With r2SCAN, we obtain for InIr2Sc [Fm-3m, no. 225] a lattice constant a of 6.428 Å, a density of 13.61 g/cm³ and a mean distance to the nearest neighbour of 2.783 Å.
Calculations on BeAs2 [C2/c] (-0.8% biaxial strain in the (001) plane) with PBEsol+D3(BJ) yield a computed band gap of 0.27 eV.
Calculations on Li3TaO4 [Pmn21] with HSE06 yield a computed band gap of 6.91 eV. In experiments on Li3TaO4 (alloy, Fm-3m), the band gap is 4.65 eV.
With r2SCAN, we obtain for GaN2NiTi4 [P-6m2, no. 187] a lattice constant a of 2.973 Å, a lattice constant c of 12.94 Å, a density of 5.831 g/cm³ and a mean distance to the nearest neighbour of 2.230 Å.